PET-OMAD-S+D3(BJ) (machine-learned potential) gives 2H-gallium(III) antimonide (remark: without LO-TO splitting) a top zone-centre optical mode of 225 1/cm. As measured, GaSb (F-43m) has a highest zone-centre phonon of 226 cm⁻¹ (by Raman scattering, on a bulk sample).